Computed values

orthorhombic titanium orthosilicate (space group #65) (+1.6% biaxial strain in the (001) plane) was studied in TASK, where its theoretical minimum vertical band gap equals 1.918 eV.

A nanosheet of BiInSb2Te6 (+1.2% biaxial strain in its plane) was studied in PBE+D3(BJ) (remark: doubtful), where its theoretical minimum vertical band gap equals 0.782 eV.

Experiment gives In0.5Al0.5P (zincblende random alloy, F-43m) a smallest direct gap of 2.6 eV (film, low-temperature optical absorption). Within PBE0@PBE, trigonal ordered In0.5Al0.5P (space group #156) (on the lattice of GaAlP2) is found to have a theoretical minimum vertical band gap of 3.431 eV.

SnNCl (space group P3m1) (-3% uniaxial strain along [1-100]) was studied in HSE06@PBE, where its theoretical minimum vertical band gap equals 1.996 eV.

Within DFT-HSE06, monoclinic In3SbS2Se4 (space group #8) is found to have a theoretical minimum vertical band gap of 1.173 eV.

MgZnSn2O6 (space group R3) was studied in DFT-r2SCAN, where its theoretical minimum vertical band gap equals 2.733 eV.

Within TASK, InAl3O6 (space group R32) (+2% biaxial strain in the (0001) plane) is found to have a theoretical minimum vertical band gap of 5.356 eV.

A nanosheet of WMoS2Se2 was studied in GFN1-xTB (tight binding), where its theoretical minimum vertical band gap equals 1.698 eV.

In experiments on Ga1.5Al0.5O3 (alloy, monoclinic beta, C2/m), the band gap is 5.15 eV (film, XPS energy loss onset). monoclinic ordered Ga1.5Al0.5O3 (space group #8) (at 4 GPa) was studied in optB88-vdW, where its theoretical minimum vertical band gap equals 2.754 eV.

Within GW (G₀W₀@PBE), cubic strontium fluoride (space group #225) (+2% biaxial strain in the (110) plane) is found to have a theoretical minimum vertical band gap of 10.14 eV.

Within DFT-PBE, orthorhombic bismuth indate (space group #62) (+2% biaxial strain in the (001) plane) is found to have a theoretical minimum vertical band gap of 2.368 eV.

orthorhombic In2GaAsSb2 (space group #31) (+2.4% uniaxial strain along [100], other dimensions held) was studied in r2SCANh, where its theoretical minimum vertical band gap equals 0.436 eV.

Within DFT-r2SCAN, Al2AsSb (space group R3m) is found to have a theoretical minimum vertical band gap of 0.891 eV.

rhombohedral PbHgS2 (space group #160) (at 4.5 GPa) was studied in SCAN, where its theoretical minimum vertical band gap equals 1.212 eV.

trigonal MgZn3S2Se2 (space group #156) was studied in HSE06@PBE, where its theoretical minimum vertical band gap equals 2.608 eV.

orthorhombic HfMoO5 (space group #31) was studied in HSE06@PBE, where its theoretical minimum vertical band gap equals 2.435 eV.